We ran HSE06 on Mg2CdZnTe2Se2 (space group Pmm2, no. 25) and found that its atomic volume is 29.3 Å3/atom.
When Li2AlBS4 (space group I-4) is calculated with PBEsol, the compression modulus is 58 GPa.
We ran r2SCAN on Sr2ScSbO6 (space group Fm-3m, no. 225) and found that its effective mass of electrons is 0.57 m_e.
We ran LDA on chalcopyrite ZnSnP2 (+1.6% uniaxial strain along [001], other dimensions held) and found that its E_strained − E_unstrained is 2.064 meV/atom and its uniaxial stress (tension positive) is 1.888 GPa.
When BaLu2O4 (space group Fd-3m) is calculated with r2SCAN+D3(BJ)-ATM, the formation energy from the elements is -3.57 eV atom⁻¹.
When Ba2La4SO7 (space group R3m, no. 160) (+4.5% biaxial strain in the (0001) plane, other dimensions held) is calculated with r2SCAN (remark: without LO-TO splitting), the maximum zone-center phonon frequency (no LO-TO splitting) is 424 1/cm.
We ran LC-ωPBE on MgZnSe2 (space group P-4m2) (at 2 GPa) and found that its calculated min. direct gap is 7.675 eV.
When PbHg4Se4Te (space group I-4m2, no. 119) (on the lattice of CdHg4Se4Te) is calculated with MACE-MPA-0 (machine-learned potential) (remark: without LO-TO splitting), the maximum zone-center phonon frequency (no LO-TO splitting) is 155 1/cm.
When Ag2CdSiSe4 (space group I-42m, no. 121) (-1% uniaxial strain along [001]) is calculated with B3LYP+SOC, the atomic volume is 27.3 Å3/atom.
When Ta2CrIr (space group P4/mmm, no. 123) (-3.6% biaxial strain in the (001) plane) is calculated with BLYP, the lowest ω_opt(Γ) (< 0 if imaginary) is 93.12 1/cm.
When WPtAg (space group P4/nmm) is calculated with HSEsol, the calculated electronic band gap is 0.00 eV.
When AuPd (space group Pmmn, no. 59) is calculated with PET-OMAD-S (machine-learned potential), the atomic volume is 15.7 Å3/atom.
When BiP5 (space group Cm) is calculated with r2SCAN+D3(BJ), the formation energy from the elements is 0.11 eV atom⁻¹.
We ran PBEsol on HSE06 bands+SOC on KAlS2 (space group I-4m2, no. 119) and found that its spherically averaged electron mobility μn (300 K) is 55.92 cm²/Vs, its electron mobility perpendicular to the c axis at 300 K is 68.14 cm²/Vs and its electron mobility along the c axis at 300 K is 31.48 cm²/Vs.
When Mn3Pt (space group Pm-3m, no. 221) is calculated with HISS, the electronic DOS in a window of about ±0.4 eV centered on the Fermi energy is 0.339 states/eV per atom, the spin polarisation in the vicinity of the Fermi level is -24.36 % and the largest on-site spin moment is 4.459 μB. As measured, Mn3Pt (Pm-3m) has an ordered moment of 3 μB (for Mn, give or take 0.3, at 77 K, by neutron diffraction, on a powder).
When MnInSn (space group Pmmm, no. 47) is calculated with r2SCAN, the atomic volume is 22.8 Å3/atom.